PBE predicts that SnGeTe2 (space group Cm, no. 8) has a calculated min. direct gap of 0.462 eV.
LDA predicts that MgSnO2 (space group P21/m) (remark: doubtful: it includes the strain energy of another functional's geometry) has an E_form of -2.14 eV atom⁻¹.
PBE predicts that Ga at the Si position (3-fold site) in Si2CGe (space group P3m1, no. 156) (substituted fraction x = 1/18) has an a-axis lattice constant of 3.466 angstrom, a lattice parameter c of 5.974 angstrom, an average bond length at the dopant site (3 nearest neighbors) of 2.226 angstrom and a relative change in mean atomic volume of 0.557 %.
PBE predicts that a (100) film of intermetallic LaGaAl (thickness ≈ 13 Å, indices referred to the ordered cell) has a work function φ of 3.17 eV.
PBE gives the (001) surface plane of titanium platinum silicide (TiPtSi) (space group Pnma, no. 62) (thickness t = 3.7 Å) a nearest-neighbor distance averaged over all atoms of 2.452 angstrom, a film thickness (nucleus to nucleus) of 2.255 angstrom and a closest atom–atom distance of 2.361 angstrom.
LDA predicts that a sheet of SnGe3AsS2Cl (space group Pm) (1 layer) (remark: doubtful) has an electron affinity χ of 4.43 eV.
r²SCAN+D4 gives magnesium cadmium zinc oxide (MgCd2Zn3O6) (space group C2, no. 5) (remark: doubtful: it includes the strain energy of another functional's geometry) a ΔE_mix vs. P-4m2 CdZnO2 and P-4m2 MgZnO2 of 5.624 meV per atom.
WC gives Co at the Pt position in PtAs2 (platinum diarsenide) (space group Pa-3, no. 205) (substituted fraction x = 1/8) a calculated width of the largest electronic gap close to E_F of 0.216 eV and a calculated electronic gap between occupied and empty levels of 0.000 eV. Experimentally, undoped PtAs2 (Pa-3) has a band gap of 0.5 eV (polycrystal, thermal gap, approximate, sintered sample, resistivity vs temperature).
PBEsol predicts that orthorhombic platinum monosilicide (space group Pnma, no. 62) has an E_form of -0.71 eV atom⁻¹. When it is measured, the formation enthalpy is -120 kJ/mol (298.15 K).
PBE+D3(BJ) gives a neutral Sn interstitial in SnSi4C5 (space group R3m, no. 160) (30-atom supercell, elemental reference states) (remark: doubtful: it includes the strain energy of another functional's geometry) an E_f of 9.13 eV.
optB88-vdW gives a sheet of PdPtAsI (space group R3m, no. 160) (number of layers: 1) (remark: doubtful) a work function φ of 4.99 eV.
PBE predicts that a neutral Al vacancy defect (site 3 of 4) in intermetallic Ti3Al5 (space group Pmmm, no. 47) (32-atom supercell, Al-rich conditions) (remark: doubtful: it includes the strain energy of another functional's geometry) has an E_f of 1.71 eV.